Q: What does DFT-PBEsol give for BiPb₂Sr [P4/mmm, no. 123]?
A: The cell volume per atom is 31 Å³ per atom.

Task: estimate the DFT-HSE06 result for L12 GeMn₃ [Pm3̄m, no. 221] (+1% biaxial strain parallel to (001)) (remark: doubtful).
Answer: cell volume per atom 17 Å³ per atom

Task: estimate the DFT-PBEsol result for Ge₃N₈Si₂Zr [R3̄m, no. 166].
Answer: cell volume per atom 10 Å³ per atom

Task: estimate the DFT-r2SCAN result for As₂GaIn₅P₄ [P3m1, no. 156].
Answer: cell volume per atom 26 Å³ per atom

Task: estimate the DFT-HSE06 result for KLaRbTe₄Y [P2/m, no. 10] (+1.6% biaxial strain parallel to (001)).
Answer: cell volume per atom 39 Å³ per atom

Q: What does r2SCAN+rVV10 give for B₂FeRe [Amm2, no. 38]?
A: The cell volume per atom is 9 Å³ per atom.

Q: What does DFT-r2SCAN give for Ag5Sn2 [P4/mmm]?
A: The cell volume per atom is 20 Å³ per atom.

Q: What does DFT-PBEsol give for CaPt₃Si₆Sr₂ [C2/m, no. 12]?
A: The cell volume per atom is 20 Å³ per atom.

Task: estimate the DFT-HSE06 result for FSeZn [C2, no. 5] (+1.6% biaxial strain parallel to (001)).
Answer: cell volume per atom 23 Å³ per atom

Q: What does DFT-PBEsol give for TiZn₂ [P3̄m1, no. 164]?
A: The cell volume per atom is 14 Å³ per atom.
When TiZn2 (P63/mmc) is measured, the volume is 15.19 Å³/atom (diffraction).

Task: estimate the PET-MAD-S 1.6 (machine-learned potential) result for AlAs₅Ga₄InP [Pmm2, no. 25].
Answer: cell volume per atom 23 Å³ per atom

Task: estimate the DFT (LDA) result for Ag₂IrSc₃ [P3̄m1, no. 164].
Answer: cell volume per atom 18 Å³ per atom

Q: What does MACE-MPA-0 (machine-learned potential) give for HfNbO₄ [I4̄m2, no. 119] (pressure: 12 GPa)?
A: The cell volume per atom is 13 Å³ per atom.

Task: estimate the DFT-r2SCAN result for BaLaNiO₄ [I4mm, no. 107].
Answer: cell volume per atom 14 Å³ per atom

Task: estimate the TPSS result for Al₂InSb₃ [I4̄m2, no. 119].
Answer: cell volume per atom 32 Å³ per atom

Q: What does DFT-PBEsol give for Cs₂O [Fm3̄m, no. 225]?
A: The cell volume per atom is 30 Å³ per atom.
As measured, Cs2O (R-3m) has a volume of 33.10 Å³/atom (diffraction).

Task: estimate the DFT-HSE06 result for AlNiTi₄ [I422, no. 97].
Answer: cell volume per atom 16 Å³ per atom

Task: estimate the PET-OMat-S (machine-learned potential) result for As₂GaIn [R3m, no. 160].
Answer: cell volume per atom 27 Å³ per atom

Q: What does MEAM (force field) give for CoFeMnNi [I4̄m2, no. 119]?
A: The cell volume per atom is 12 Å³ per atom.

Task: estimate the r2SCAN+SOC result for Pt₅Rh [C2/m, no. 12] (+3.6% uniaxial deformation along [100]).
Answer: cell volume per atom 15 Å³ per atom

Task: estimate the MACE-MPA-0 (machine-learned potential) result for BHfSTi [P6₃mc, no. 186].
Answer: cell volume per atom 15 Å³ per atom

Q: What does DFT-PBEsol give for Ti [P6/mmm] (+0.75% uniaxial strain along [0001])?
A: The cell volume per atom is 17 Å³ per atom.
As measured, unstrained Ti (P63/mmc) has a volume of 17.64 Å³/atom (diffraction).

Q: What does DFT-PBEsol give for MoS₃ [Imma, no. 74] (-1% biaxial strain parallel to (001))?
A: The cell volume per atom is 18 Å³ per atom.

Task: estimate the rev-vdW-DF2 result for TiVZn₄ [P4/mmm, no. 123].
Answer: cell volume per atom 14 Å³ per atom

Task: estimate the DFT-r2SCAN result for InLaMgSr [F4̄3m, no. 216].
Answer: cell volume per atom 33 Å³ per atom

Q: What does DFT-r2SCAN give for NNbO₂Sr [Ima2, no. 46]?
A: The cell volume per atom is 13 Å³ per atom.

Task: estimate the rVV10 result for InS₃Si [C2/m, no. 12].
Answer: cell volume per atom 23 Å³ per atom

Q: What does DFT (LDA) give for Al₅AsInSb₅ [P3m1, no. 156] (-1.5% biaxial strain parallel to (112̄0))?
A: The cell volume per atom is 28 Å³ per atom.

Q: What does DFT-r2SCAN give for Au₄Mo [R3̄m, no. 166]?
A: The cell volume per atom is 17 Å³ per atom.

Q: What does HSE06+D3(BJ) give for CdI2-type NiO₂?
A: The cell volume per atom is 10 Å³ per atom.

Q: What does DFT-r2SCAN give for Sr2ZnGa3Al4 [P-4m2]?
A: The cell volume per atom is 21 Å³ per atom.

Task: estimate the DFT-PBEsol result for Br₆I₃Li₂Na [C2/m, no. 12].
Answer: cell volume per atom 32 Å³ per atom